Calculated properties

Sc3CoC4 [Immm] (under biaxial strain of +2% in the (001) plane) was studied in PBE, where its longest center-to-vertex distance in the Co coordination polyhedron equals 2.081 Å and its strain along the (001) plane normal equals -1.052 %.

A free-standing 2D crystal of HfTiS2Se2 (uniaxial strain εxx = +1%, x ∥ shortest lattice vector) was studied in PW91, where its calculated lowest direct bandgap equals 0.219 eV.

Y5GaN6 [P-6m2] was studied in PBEsol, where its reciprocal of the direction-averaged inverse hole effective mass equals 0.304 m_e, its modulus of rigidity (Hill average) equals 43.75 GPa, its VRH-averaged elastic modulus E equals 118.6 GPa and its VRH Poisson's ratio equals 0.356.

A free-standing 2D crystal of TaPtS3Se (in-plane εxx = εyy = +1%) was studied in PBEsol, where its calculated Eg equals 0.00 eV.

Within r2SCAN, a free-standing 2D crystal of VMoO5 (-1% in-plane uniaxial strain perpendicular to the shortest lattice vector) (remark: doubtful) is found to have a net spin moment of 0.14 μB per atom.

Within PBEsol, cubic perovskite KCdF3 is found to have a volume of 16.8 Å³ per atom. In the lab, KCdF3 (Pnma) shows a volume of 16.13 Å³/atom (diffraction).

Within PBEsol, infinite-layer CaCuO2 is found to have a volume of 11.5 Å³ per atom.

CsTlVO3 [Cmcm] was studied in PBE+U, where its net spin moment equals 0.17 μB per atom.

Within MACE-MPA-0 (machine-learned potential), rutile-type VF2 (under biaxial strain of -0.5% in the (001) plane) is found to have a volume of 12.9 Å³ per atom. As measured, unstrained VF2 (P42/mnm) has a volume of 12.44 Å³/atom (diffraction).

SiO2 [P6_222] (under biaxial strain of +1% in the (11-20) plane) was studied in LDA, where its conduction-band effective mass equals 0.53 m_e. In experiments on SiO2 (amorphous), the electron mass is 0.5 m_e (film, tunnelling effective mass, thermally grown thin oxide, Fowler-Nordheim tunnelling).

Within r2SCAN, PbSiGe2 [P2] (keeping the SnSiGe2 lattice) is found to have a calculated Eg of 0.00 eV.

Within rev-vdW-DF2, PbNiCl4 [C2/m] (under biaxial strain of -4.5% in the (100) plane) is found to have a net spin moment of 0.33 μB per atom.

C15 TiCo2 [Fd-3m] (under uniaxial strain of -1.5% in the [001] direction) was studied in PBE, where its volume equals 12.1 Å³ per atom. In experiments on unstrained TiCo2 (Fd-3m), the volume is 12.55 Å³/atom (diffraction).

Zn6SeTe5 [P-3m1] was studied in PET-MAD-S 1.6 (machine-learned potential), where its lowest ω_opt(Γ) (< 0 if imaginary) equals -71.13 cm-1.

Within MEAM (force field), alpha-Al (under biaxial strain of -1% in the (001) plane) is found to have a strain energy of 0.728 meV atom⁻¹ and a mean in-plane stress σ∥ (positive = tensile) of -0.721 GPa.

SnSi2O6 [C2] (under biaxial strain of -2.4% in the (001) plane) was studied in PBEsol, where its volume equals 13.5 Å³ per atom.